First-principles data

We ran DFT-r2SCAN on barium tungsten oxide (Ba3WO6) [#148] (+1.6% (0001) biaxial strain, out-of-plane dimension fixed) and found that its energy relative to the unstrained cell is 5.056 meV/atom and its mean in-plane stress, positive in tension is 2.973 GPa. We ran DFT (LDA) on scandium gallium aluminum oxide (Sc2GaAlO6) [#187] and found that its volume is 10.4 Å³ per atom. When palladium nickel germanide (PdNi3Ge4) [#6] is calculated with DFT-PBE, the formation energy is -0.33 eV per atom. When Cd5SSe2Te2 [#160] (+1% uniaxial strain parallel to [0001]) is calculated with DFT-PBE, the lattice constant a is 4.453 Å, the lattice constant c is 55.29 Å, the density is 5.286 g/cm³, the mean distance to the nearest neighbour is 2.693 Å, the shortest distance from Se to its first shell of neighbours is 2.685 Å and the longest distance from Se to its first shell of neighbours is 2.716 Å. When CSiO4 [I41md] (-2.4% uniaxial strain along [110]) is calculated with DFT-r2SCAN, the calculated band gap is 5.92 eV. We ran MACE-MPA-0+D3(BJ) (machine-learned potential) on Pb2ZrTiO6 [P4mm] and found that its volume is 14.0 Å³ per atom. We ran HSE06@PBE on hafnium zirconium oxide (HfZr2O6) [#5] (-3% strain along the [001] axis, no transverse cell relaxation) and found that its calculated band gap is 6.10 eV. When scandium indium nitride (Sc2InN3) [#12] (ordered C2/m structure with 50% unlike-atom pairs) is calculated with DFT-PBEsol (remark: doubtful: it includes the strain energy of another functional's geometry), the formation energy is -1.31 eV per atom. When the Ru-Pt-Ni compound Ru3Pt2Ni3 [#99] is calculated with rev-vdW-DF2, the formation energy is 0.02 eV per atom. When MgCdTe2 [P3m1] is calculated with PET-OMAD-S (machine-learned potential), the volume is 33.8 Å³ per atom. When L12 PtNi3 [#221] is calculated with EAM (force field), the longitudinal speed of sound in a polycrystal is 4.757 km/s, the transverse speed of sound in a polycrystal is 2.283 km/s and the elastic Debye temperature is 339.0 K. We ran DFT-PBE on scandium niobium silicide (ScNbSi2) [#26] (biaxially strained by -0.5% in the (001) plane) and found that its longest distance from Si to its first shell of neighbours is 2.850 Å and its strain normal to the (001) plane is 0.442 %. When manganese cobalt antimonide (MnCoSb4) [#10] (+1% uniaxial strain parallel to [100]) is calculated with DFT-PBEsol, the magnetic moment is 0.31 μB per atom. When calcium nitride (Ca2N) [#166] (1.5 GPa) is calculated with PET-OMAD-S (machine-learned potential), the volume is 22.3 Å³ per atom. In experiments on Ca2N (R-3m) at ambient pressure, the volume is 24.02 Å³/atom (298 K, diffraction). When RuCoPtSi6 [P-3m1] (P-3m1 order with 0% unlike pairs) is calculated with DFT-PBEsol, the density is 6.724 g/cm³, the mean distance to the nearest neighbour is 2.351 Å, the lattice constant a is 3.833 Å and the lattice constant c is 20.32 Å. When Zn2N [R-3m] is calculated with PBE+D3(BJ), the density of states within about 0.2 eV of the Fermi level is 0.274 states/eV per atom and the mean Fermi velocity is 6.926 10⁵ m/s.